Simulation summary

Calculations on Ag2CaGe (No. 225) with DFT (PBEsol) (remark: without LO-TO splitting) yield a highest Γ-point phonon frequency of 212 cm^-1.

Calculations on Pb3CdS2Se2 (R3m) (-2.25% biaxial strain in the (11-20) plane) with HSE06 hybrid DFT yield a calculated bandgap of 0.95 eV.

With r2SCAN meta-GGA, we obtain for Y3La3Ta2O14 (No. 5) an E_form of -3.73 eV per atom.

Calculations on sodium lanthanum titanate (No. 123) (-1.6% uniaxial strain along [110]) with MACE-MPA-0 (machine-learned potential) yield an atomic volume of 11.9 Å^3/atom.

With HISS, we obtain for RuCoNi2Si8 (No. 166) (at 3 GPa) a calculated bandgap of 0.00 eV.

Calculations on LaH2Br (R-3m) with PET-OMAD-S+D3(BJ) (machine-learned potential) (remark: without LO-TO splitting) yield a highest Γ-point phonon frequency of 1082 cm^-1.

Calculations on Cu2RhAl3 (No. 123) with r2SCAN+rVV10 yield a DOS near EF (about ±0.2 eV) of 0.330 states/eV per atom.

With r2SCAN+D3(BJ), we obtain for NbW2MoS8 (No. 25) (+3.6% shear strain between [001] and [100]) an average nearest-neighbor distance ⟨dNN⟩ of 2.401 Å, a shortest S–neighbor distance in the first coordination shell of 2.396 Å and a first-shell S bond distance (max.) of 2.450 Å.

With DFT-LDA, we obtain for TaW2Mo8 (No. 12) (remark: doubtful: it includes the strain energy of another functional's geometry) an E_form of -0.04 eV per atom.

With r2SCAN meta-GGA, we obtain for Cs4CdZnGe2 (No. 12) (on the lattice of Cs4CdZnPb2) an average nearest-neighbor distance ⟨dNN⟩ of 3.243 Å and a mean bond length between the Ge site and its 2 nearest neighbours of 2.534 Å.

With LAK, we obtain for TaRh (No. 65) (remark: doubtful: the average over energy may be far from the value at the Fermi level itself, and can even change the other way) a DOS near EF (about ±0.2 eV) of 0.738 states/eV per atom.

Calculations on 27H-silicon carbide (+1% biaxial strain in the (0001) plane) with AK13 yield a calculated bandgap of 2.74 eV. In the lab, unstrained SiC (α (wurtzite), P63mc) shows a band gap of 3.3 eV (indirect).

Calculations on Ta5CN4 (R-3m) with rSCAN yield a calculated bandgap of 0.00 eV.

With HSE06 hybrid DFT, we obtain for Fr2CuCl5 (No. 123) (-0.75% biaxial strain in the (001) plane) a calculated bandgap of 0.00 eV.

With HSE06 hybrid DFT, we obtain for alpha-tellurium dioxide (No. 92) (+1% biaxial strain in the (001) plane) a calculated direct band gap of 4.160 eV, a directional harmonic mean hole mass ⟨1/mh*⟩⁻¹ of 2.717 mₑ, a median energy of optical transitions of 7.863 eV, a ΔE vs. the undeformed cell of 0.304 meV atom⁻¹ and a mean in-plane stress (negative in compression) of 0.746 GPa. In experiments on unstrained TeO2 (alpha-TeO2 (paratellurite), P41212), the smallest direct gap is 3.79 eV (powder, diffuse reflectance spectroscopy).

With HSE06 hybrid DFT, we obtain for Hf4Si2CO (P-3m1) a calculated bandgap of 0.00 eV.

With SevenNet-l3i5 (machine-learned potential), we obtain for Sr2Pt3AuPb4 (No. 115) (remark: without LO-TO splitting) a highest Γ-point phonon frequency of 150 cm^-1.

Calculations on TaCo5Zn4 (No. 123) (on the lattice of TaPd5Zn4) with vdW-DF-cx yield a net spin moment of 0.37 μB/atom.

Calculations on LiLuF4 (P2/c) with DFT (PBEsol) yield a ρ of 6.310 g/cc, an average nearest-neighbor distance ⟨dNN⟩ of 1.965 Å, an a-axis length of 5.025 Å, a b of 5.197 Å, a cell parameter along the c axis of 5.198 Å and a β (conventional cell) of 90.25 °. As measured, LiLuF4 (I41/a) has a density of 6.15 g/cm³.

With DFT-LDA, we obtain for KHf3O2 (Immm) a DOS near EF (about ±0.4 eV) of 0.545 states/eV per atom.

Calculations on Mn6ZnSn (No. 187) with DFT (PBEsol) (remark: not the ground state) yield a DOS near EF (about ±0.2 eV) of 1.554 states/eV per atom, a spin polarization P close to the Fermi level of 50.41 % and a maximum local spin moment of 1.303 μ_B.

With optB88-vdW, we obtain for ZnSe (R3m) a Debye characteristic temperature from elastic data of 261.2 K. Measurements on ZnSe (F-43m) find a Debye temperature of 273 K.

With SG4, we obtain for MgHg4Zn2Te7 (No. 44) an atomic volume of 32.4 Å^3/atom.

Calculations on Co2Ni3Si10 (Immm) (+1.2% biaxial strain in the (001) plane) with MACE-MPA-0 (machine-learned potential) yield an atomic volume of 13.4 Å^3/atom.